First-principles data

Crystal & Symmetry & Case & Theory & Remark & Result & lab value \\
\hline
TiPdSi2 & P21/m & +2.4% biaxial strain in the (100) plane & TPSS & - & electronic density of states near the Fermi level (within about 0.2 eV) 0.338 states/eV per atom & - \\
Fe$_5$Co$_4$Pd & P4/mmm, no. 123 & +2% biaxial strain parallel to (001) & vdW-DF-C09 & doubtful: the k-mesh, or the interpolation on it, may be too coarse & electronic density of states near the Fermi level (within about 0.2 eV) 0.789 states/eV per atom; spin polarisation near the Fermi level -61.23 % & - \\
NiPt & R$\bar{3}$m, no. 166 & - & GGA-PBEsol & - & electronic density of states near the Fermi level (within about 0.2 eV) 1.473 states/eV per atom; average Fermi velocity 3.355 10⁵ m/s; spin polarisation near the Fermi level -64.04 %; max. atomic spin moment m$_s$ 0.775 μB; isotropically averaged Drude plasma energy 7.056 eV; intraband plasma frequency ω$_p$ (E ∥ ab) 7.486 eV & Ni0.5Pt0.5 (alloy, Fm-3m): ordered moment 0.28 μB (for Ni, magnetic diffuse neutron scattering) \\
CuIn$_3$ & P6$_3$/mmc, no. 194 & - & GGA-PBE & - & electronic density of states near the Fermi level (within about 0.2 eV) 0.380 states/eV per atom & - \\
TaWCN & R3m, no. 160 & - & GGA-PBE & - & electronic density of states near the Fermi level (within about 0.2 eV) 0.324 states/eV per atom; average Fermi velocity 6.540 10⁵ m/s & - \\
Al$_2$Cu & C2/m, no. 12 & +1% biaxial strain parallel to (001) & GGA-PBE & - & electronic density of states near the Fermi level (within about 0.2 eV) 0.286 states/eV per atom & - \\
Zr2Nb2MoC5 & R-3m & +3% biaxial strain in the (11-20) plane & r²SCAN & - & electronic density of states near the Fermi level (within about 0.2 eV) 0.350 states/eV per atom; E$_{strain}$ 35.89 meV per atom; mean in-plane stress (negative in compression) 15.88 GPa & - \\
Al$_4$PSb$_3$ & Cmmm, no. 65 & - & PW91 & - & electronic density of states near the Fermi level (within about 0.2 eV) 0.487 states/eV per atom & - \\
aluminum & - & - & GGA-PBE & - & electronic density of states near the Fermi level (within about 0.2 eV) 0.395 states/eV per atom; average Fermi velocity 15.06 10⁵ m/s; G$_H$ 31.54 GPa; VRH Young's modulus 83.45 GPa; elastic stiffness c11 114.4 GPa; elastic stiffness c12 60.46 GPa & shear modulus 27 GPa (291 K), Young's modulus 72 GPa (pure, soft), C11 108.2 GPa (single crystal, 293 K, isothermal), C12 61 GPa (face-centred cubic, literature experiment) \\
MoNbO$_4$ & Cmmm, no. 65 & - & PBEsol+U & - & electronic density of states near the Fermi level (within about 0.2 eV) 0.495 states/eV per atom & - \\
Y$_4$AlN$_5$ & C2/m, no. 12 & at the lattice parameters of Sc$_4$AlN$_5$ & GGA-PBE & doubtful & electronic density of states near the Fermi level (within about 0.2 eV) 0.027 states/eV per atom & - \\
TaWCrN$_3$ & P3m1, no. 156 & - & GGA-PBEsol & - & electronic density of states near the Fermi level (within about 0.2 eV) 0.591 states/eV per atom; spin polarisation near the Fermi level 3.61 %; max. atomic spin moment m$_s$ 0.112 μB & - \\
B2 ScCd & - & - & DFT-LDA & - & electronic density of states near the Fermi level (within about 0.2 eV) 1.110 states/eV per atom; average Fermi velocity 3.121 10⁵ m/s; G$_H$ 37.15 GPa; VRH Young's modulus 97.45 GPa; elastic stiffness c11 106.2 GPa; elastic stiffness c12 76.33 GPa & - \\
Cu3Au-type TiZn$_3$ & - & - & SCAN & - & electronic density of states near the Fermi level (within about 0.2 eV) 0.712 states/eV per atom; average Fermi velocity 3.912 10⁵ m/s & - \\
hexagonal close-packed metallic rhodium & - & - & GGA-PBEsol & - & electronic density of states near the Fermi level (within about 0.2 eV) 1.728 states/eV per atom; average Fermi velocity 3.913 10⁵ m/s & - \\
FeCo2Si & Fm-3m & - & WC & doubtful & electronic density of states near the Fermi level (within about 0.2 eV) 0.907 states/eV per atom; spin polarisation near the Fermi level -58.54 % & - \\
B11 TiCu & - & - & GGA-PBEsol & - & electronic density of states near the Fermi level (within about 0.2 eV) 0.625 states/eV per atom; average Fermi velocity 3.774 10⁵ m/s & - \\
Nd$_2$Li$_3$Ag & R$\bar{3}$m, no. 166 & uniaxial [0001] strain of +2% & GGA-PBEsol & doubtful: the cells may be in different spin or electronic states, so their differences needn't come from the stated change & electronic density of states near the Fermi level (within about 0.2 eV) 2.667 states/eV per atom; spin polarisation near the Fermi level 73.32 %; max. atomic spin moment m$_s$ 3.420 μB; E$_{strain}$ -1.547 meV per atom & - \\
RhPt & P4/mmm, no. 123 & -1.6% biaxial strain parallel to (110) & PBEsol+SOC & - & electronic density of states near the Fermi level (within about 0.2 eV) 1.523 states/eV per atom & - \\
Li$_4$Au$_2$SnPb & R3m, no. 160 & - & r²SCAN & - & electronic density of states near the Fermi level (within about 0.2 eV) 0.248 states/eV per atom & - \\
diamond-cubic Ge & Fd-3m & - & GGA-PBE & - & electronic density of states near the Fermi level (within about 0.2 eV) 0.026 states/eV per atom; G$_H$ 44.86 GPa; VRH Young's modulus 107.5 GPa; elastic stiffness c11 103.9 GPa; elastic stiffness c12 37.06 GPa; elastic stiffness c44 54.65 GPa & shear modulus 55 GPa (polycrystal, 298 K), Young's modulus 128 GPa, C11 128.5 GPa (single crystal, 298 K, adiabatic), C12 48.3 GPa (single crystal, 300 K), C44 68 GPa (diamond, 300 K) \\
Cu$_2$Al$_3$ & P$\bar{3}$m1, no. 164 & - & WC & - & electronic density of states near the Fermi level (within about 0.2 eV) 0.281 states/eV per atom & - \\
TiNbCu$_4$ & F$\bar{4}$3m, no. 216 & +1% biaxial strain parallel to (001) & PW91 & - & electronic density of states near the Fermi level (within about 0.2 eV) 1.601 states/eV per atom & - \\
GaAlNAs & P3m1, no. 156 & - & r2SCAN+D4 & - & electronic density of states near the Fermi level (within about 0.2 eV) 0.122 states/eV per atom & - \\
MnCoGe & P6$_3$/mmc, no. 194 & -2% biaxial strain parallel to (0001) & DFT-LDA & - & electronic density of states near the Fermi level (within about 0.2 eV) 0.761 states/eV per atom; spin polarisation near the Fermi level -12.94 %; max. atomic spin moment m$_s$ 2.773 μB & MnCoGe (hexagonal Ni2In-type, P63/mmc): ordered moment 2.4 μB (for Mn, NMR) \\
cubic Laves phase LuAl$_2$ & Fd$\bar{3}$m, no. 227 & -0.75% biaxial strain parallel to (001) & revPBE & - & electronic density of states near the Fermi level (within about 0.2 eV) 0.573 states/eV per atom & - \\
LiAg2Bi & Fm-3m & - & GGA-PBEsol & doubtful & electronic density of states near the Fermi level (within about 0.2 eV) 0.175 states/eV per atom & - \\
MnFe$_2$Co$_2$ & Fmmm, no. 69 & - & GGA-PBEsol & - & electronic density of states near the Fermi level (within about 0.2 eV) 1.399 states/eV per atom; spin polarisation near the Fermi level -16.77 %; max. atomic spin moment m$_s$ 2.340 μB & - \\
MoTiN$_2$ & R$\bar{3}$m, no. 166 & at the lattice parameters of ZrTiN$_2$ & GGA-PBEsol & - & electronic density of states near the Fermi level (within about 0.2 eV) 0.646 states/eV per atom; average Fermi velocity 4.713 10⁵ m/s & - \\
Nb3VCN3 & Pmm2 & - & GGA-PBE & - & electronic density of states near the Fermi level (within about 0.2 eV) 0.558 states/eV per atom & - \\
FeNbSe4 & P-6m2 & - & GGA-PBE & doubtful: the run may have ended in a false, metastable or unconverged electronic or spin state & electronic density of states near the Fermi level (within about 0.2 eV) 1.023 states/eV per atom; max. atomic spin moment m$_s$ 0.000 μB & - \\
CoCuAl$_3$ & I4mm, no. 107 & (001) plane strained biaxially by +2%, remaining dimensions unchanged & GGA-PBE & - & electronic density of states near the Fermi level (within about 0.2 eV) 0.401 states/eV per atom; E$_{strain}$ 9.038 meV per atom; mean in-plane stress (negative in compression) 5.163 GPa & - \\